DFT results

MnFeF6 (space group C2/c) was studied in r2SCAN+U, where its largest local moment equals 4.08 μ_B, its magnetization equals 0.00 T and its FM stabilisation energy against the most favourable competing order equals -52 meV per magnetic atom.

rock-salt HfC (space group Fm-3m) (compare: elements) was studied in LDA, where its band gap calculated within the local density approximation equals 0.00 eV.

Measurements on Ag2Se (P212121) find a band gap of 0.2 eV (polycrystal). Within HSE06, Ag2Se (space group C2/m) (no spin) is found to have a computed energy gap of 2.11 eV.

InVO4-I was studied in r2SCAN, where its magnetization M equals 0.00 μB per atom.

Within HSE06, Ba2Sr4ReTc5O18 (space group I4/mmm, No. 139) is found to have a computed energy gap of 1.80 eV.

Within r2SCAN, the (101) surface of BaSb2Te4 (space group Pnma) is found to have a surface energy γ of 0.22 J m⁻².

Within r2SCAN, WNF (space group P-62m, No. 189) is found to have an average volume per atom of 13.3 Å^3/atom.

Within r2SCAN+rVV10, MgGaAt5 (space group P-3m1, No. 164) is found to have an average volume per atom of 48.0 Å^3/atom.

Within r2SCAN+rVV10, YAu3P2 (space group C2/c) is found to have a magnetization M of 0.00 μB per atom.

Within r2SCAN, Cu4Mg3Fe2Al8Te20 (space group I-42m, No. 121) is found to have a largest local moment of 3.46 μ_B, a magnetization of 0.00 T and a FM stabilisation energy against the most favourable competing order of -371 meV per magnetic atom.

TiCu3P2 (space group P2/m, No. 10) was studied in r2SCAN+rVV10, where its crystal density equals 6.01 g/cc, its atomization energy per atom equals 4.51 eV per atom and its density of states at the Fermi level equals 0.321 per eV per atom.

Within r2SCAN+rVV10, MgRu2Se5 (space group Cmc21, No. 36) is found to have a computed direct gap Eg^dir of 0.58 eV.

YMgRh2IrZn (space group Cm, No. 8) was studied in r2SCAN, where its crystal density equals 9.53 g/cc, its decomposition energy ΔEd (compound minus competing phases) equals 69 meV/atom, its atomization energy per atom equals 4.80 eV per atom and its density of states at the Fermi level equals 0.84 per eV per atom.

Ti7Mn8Sn5 (space group I4/m, No. 87) was studied in r2SCAN, where its crystal density equals 6.80 g/cc, its decomposition energy ΔEd (compound minus competing phases) equals 4 meV/atom, its atomization energy per atom equals 4.00 eV per atom and its density of states at the Fermi level equals 0.44 per eV per atom.

Within r2SCAN+rVV10, CdAlGeAs3 (space group P-4) is found to have a formation enthalpy of -0.28 eV per atom.

Within SCAN, Be5B12 (space group R3m, No. 160) is found to have an average volume per atom of 7.5 Å^3/atom.